DFT results

formula; space group; system; functional; calculated band gap [eV]; lab value
GeSi3; P-4m2; -1.6% biaxial strain in the (001) plane; GW (G0W0 from PBE); 0.63; -
wurtzite cadmium(II) telluride; No. 186; -; DFT (PBEsol); 0.66; CdTe (P63mc): band gap 1.47 eV (film, UV-Vis absorption)
Li2O; Fm-3m; at 8 GPa; HSE06 hybrid DFT; 6.79; Li2O (Fm-3m) at ambient pressure: band gap 8.0 eV
lanthanum trichloride; No. 225; -; HSEsol; 3.72; LaCl3 (P63/m): band gap 7.0 eV
defect chalcopyrite HgAl2Se4; I-4; -; HSE06@PBE; 2.39; -
Al4AsBi3; P-4m2; -; PBE0; 1.30; -
Mg2CaSb2; No. 164; -; GW (G0W0 from PBEsol); 1.42; -
ilmenite-type magnesium metastannate; No. 148; -; HSEsol; 4.33; MgSnO3 (phase not stated): optical gap 3.38 eV (film, direct allowed, spray-deposited from 1:1 Mg:Sn solution, annealed at 500 C, Tauc plot)
hafnon (hafnium(IV) silicate); -; -; HSE06@PBE; 7.48; HfSiO4 (amorphous): band gap 6.0 eV
wurtzite boron monophosphide; No. 186; -; DFT (PBE); 1.08; BP (F-43m): band gap 2.0 eV (300 K)
zincblende aluminum monophosphide; -; -; DFT (PBE); 1.63; band gap 2.45 eV (300 K, indirect)
ordered In0.75Al0.25P; No. 156; fixed Ga3AlP4 cell; HSE06 hybrid DFT; 1.79; In0.75Al0.25P (alloy, P63mc): band gap 2.05 eV (nanostructure, 300 K, cathodoluminescence)
tetragonal zirconium(IV) oxide; -; under biaxial strain of +2% in the (001) plane; HSE06@PBE; 5.67; unstrained ZrO2 (tetragonal, P42/nmc): band gap 5.8 eV
gamma-copper monobromide; No. 216; -; HSE06 hybrid DFT; 2.21; band gap 3.07 eV (zinc blende, 0 K, direct)
NbAlCN; No. 156; -; r2SCAN meta-GGA; 0.00; -
dipotassium monosulfide; No. 225; pressure: 1.5 GPa; HSE06@PBE; 3.57; -